Calculated properties

Q: What does r2SCAN+D3(BJ) give for WMoSSe3 (space group P3m1)?
A: The mean atomic volume is 19.8 Å3/atom.

Q: What does r2SCAN give for rhombohedral Ba₂Mg₃Ge (space group R3̄m)?
A: The minimum optical phonon frequency ω_min at the Γ point (imaginary modes negative) is 55.10 cm-1.

As measured, MgZnO2 (alloy, P63mc) has a band gap of 4.5 eV (film).
Task: estimate the PBEsol+D3(BJ)+U result for orthorhombic MgZnO₂ (space group Cmmm) (biaxially strained by -0.5% in the (001) plane).
Answer: computed electronic band gap 2.39 eV

In experiments on unstrained HgSe (F-43m), the volume is 27.98 Å³/atom (diffraction).
Q: What does PET-OMat-S (machine-learned potential) give for zinc-blende HgSe (space group F-43m) (+1% biaxial strain in the (110) plane)?
A: The mean atomic volume is 31.2 Å3/atom.

Task: estimate the PBEsol result for tetragonal Ti₆Zn₂C (space group P4/mmm).
Answer: formation energy -0.34 eV per atom

Q: What does PET-OMat-S (machine-learned potential) give for orthorhombic Sb₃GaN₂As₂ (space group Cmm2) (remark: without LO-TO splitting)?
A: The ω_max(Γ) is 500 cm-1.

Task: estimate the PET-MAD-S 1.6 (machine-learned potential) result for tetragonal BaSr₂MgAg₂ (space group I4mm).
Answer: formation energy -0.18 eV per atom

Q: What does PBEsol give for Si3Ge2Sn (space group Imm2)?
A: The minimum optical phonon frequency ω_min at the Γ point (imaginary modes negative) is 68.41 cm-1.